Computed values

[r2SCAN+rVV10] Sc2Se3 (space group Pnma): formation energy from the elements = -1.9 eV per atom
[r2SCAN meta-GGA] ordered Mg0.4Cd0.6S (space group I-4m2): cell volume per atom = 24 Å3/atom
[r2SCAN meta-GGA] Zn2Hg2Se2STe (space group Pm): cell volume per atom = 26 Å3/atom
[SCAN] ordered Ti0.5Zr0.5O2 (space group Pmc2_1), on the lattice of TiGeO4: calculated lowest direct band-gap energy E_dir = 3.768 eV [experiment: unstrained Ti0.5Zr0.5O2 (alloy, Pbcn): band gap 3.65 eV (diffuse reflectance at room temperature)]
[r2SCAN meta-GGA] Hg3ZnSeTe3 (space group Pmm2): formation energy from the elements = -0.3 eV per atom
[r2SCAN meta-GGA] Mn6Bi3SeS2 (space group C2/m): calculated energy band gap = 0.0 eV
[DFT (PBEsol)] MnCo2InGa2 (space group I4/mmm): mixing energy relative to MnCo2Ga3 and MnCo2In3 in the P4/mmm structure = 33.64 meV atom⁻¹, Poisson's ratio (Hill) = 0.296, polycrystalline longitudinal elastic wave velocity v_l = 5.120 km s⁻¹, transverse elastic wave velocity in the polycrystal = 2.755 km s⁻¹, elastic Debye temperature θ_D = 388.7 K
[r2SCAN meta-GGA] Ti2Ag3 (space group C2/m) (remark: without LO-TO splitting): maximum zone-center phonon frequency (no LO-TO splitting) = 225 1/cm
[r2SCAN+SOC] Ru3Ga (space group Fm-3m): total magnetic moment per atom = 0.6 Bohr magnetons per atom
[PET-OMAD-S (machine-learned potential)] Mg4GeSe5 (space group I4/m): bulk modulus = 62 GPa
[HISS] TaNiCuZn (space group F-43m): calculated energy band gap = 0.0 eV
[PBE0] GaAlB2P4 (space group Pm), -0.8% biaxial strain in the (100) plane (remark: without LO-TO splitting): maximum zone-center phonon frequency (no LO-TO splitting) = 751 1/cm